First-principles data

* Au₂Lu₂Sn(211) slab [P4/mbm]: r2SCAN meta-GGA surface formation energy 1.12 J m-2
* MgNSc₃(100) slab [Pm3̄m]: r2SCAN meta-GGA surface formation energy 1.27 J m-2
* GeV₅ [Cmmm]: r2SCAN meta-GGA rigidity modulus 75 GPa, Young's modulus (Y) 199 GPa
* Zn2Si2SbAs3 [C2]: r²SCANh mean atomic volume 22.8 Å³ per atom
* Cr3Nb5Se20 [Pm], (10-1) surface: r²SCAN+rVV10 surface formation energy 0.21 J m-2
* olivine-type Mg₂S₄Si, no spin: r²SCAN+rVV10 formation energy from the elements -1.34 eV atom⁻¹
* O₄SnV [Cmmm], start: HSE06: G0W0@HSE06 bandgap from single-shot GW on top of HSE06 2.93 eV, minimum spin-conserving direct band gap (HSE06+G0W0) 3.05 eV, CBM spin splitting ΔE_CBM (G₀W₀/HSE06) 0.54 eV, VBM spin splitting (G0W0, HSE06 starting point) 0.88 eV
* rubidium cadmium chloride [Pnma]: a hybrid's calculation of manganese's light (HSE06 ΔSCF on r²SCAN+U's structure, scaled to measurement) luminescence energy of divalent manganese 1.962 eV
* B₄Mn₂V(110) slab [Immm]: r2SCAN meta-GGA surface formation energy 2.69 J m-2
* K2MgSnTe4 [I-42m], (100) surface: r2SCAN meta-GGA surface formation energy 0.20 J m-2
* Ag₂GeTe₄Zn [I4̄]: HSE06 hybrid DFT computed minimum direct band gap 0.90 eV
* CoSc₂Zn [P4/mmm]: r2SCAN meta-GGA maximum on-site magnetic moment 1.38 μB, μ0M 0.00 T, magnitude of the spin polarization at the Fermi level 0.00 %, lowest energy among non-FM spin configurations, referenced to FM -12 meV per magnetic atom
* Ga₂Sc₃Zn(010) slab [Cmcm]: r2SCAN meta-GGA work function 3.03 eV
* C₂V₅(131̄) slab [C2/m]: r2SCAN meta-GGA work function 3.70 eV
* two-layer pseudowollastonite (calcium metasilicate) [C2/c], (101̄) facet: r2SCAN meta-GGA semi-local DFT electron affinity (EA) 2.27 eV, semilocal IP 7.72 eV
* Au₂BaBi₂Sr(011̄2) slab [P3̄m1]: r²SCAN+rVV10 work function 3.61 eV
* As₈Cd₈RuSb₈Sn₇ [P1]: r²SCAN+rVV10 ρ 5.82 g cm⁻³, energy relative to the most stable decomposition products 80 meV per atom, E_coh per atom 2.83 eV atom⁻¹
* wurtz-stannite copper zinc silicon sulfide: r²SCAN+rVV10 magnetic moment per atom 0.00 μB/atom
* AgCuHgSnTe4 [I-4]: r2SCAN meta-GGA B0 45 GPa
* K8Ag8Bi7RhCl40 [P-1]: HSEsol computed band gap with SOC 2.69 eV, ρ 3.64 g cm⁻³, energy relative to the most stable decomposition products 19 meV per atom
* Bi₄Cs₂Se₇ [P2₁/m]: HSE06 with spin-orbit coupling ΔEg (smallest vertical gap minus band gap, HSE06 with SOC) 0.00 eV, spin–orbit lowering of the HSE06 gap Eg 0.58 eV
* MgS₂Zn [I4̄2d]: r²SCAN+rVV10 B0 70 GPa
* LiO₈Ta₃ [P2₁/c]: r2SCAN meta-GGA formation energy from the elements -3.04 eV atom⁻¹
* wurtzite-derived N₃PZn₂: a hybrid's calculation of manganese's light (HSE06 ΔSCF on r²SCAN+U's structure, scaled to measurement) luminescence energy of divalent manganese 1.874 eV